Computed values

| Compound | Space group | System | Method | Result | measured |
|---|---|---|---|---|---|
| ReTaS3Se | P3m1, No. 156 | - | HSE06 | calculated band gap 0.00 eV | - |
| Pd5Hf | F-43m, No. 216 | at 10 gigapascals | PBE | calculated band gap 0.00 eV | - |
| SnPb2S2Te | Imm2, No. 44 | - | AM05 | formation energy -0.43 eV/atom | - |
| SnO | Cmce, No. 64 | input geometry: Cmc2_1, No. 36 | rev-vdW-DF2 | volume 18.0 Å³/atom | SnO (P4/nmm): volume 18.13 Å³/atom (296 K, diffraction) |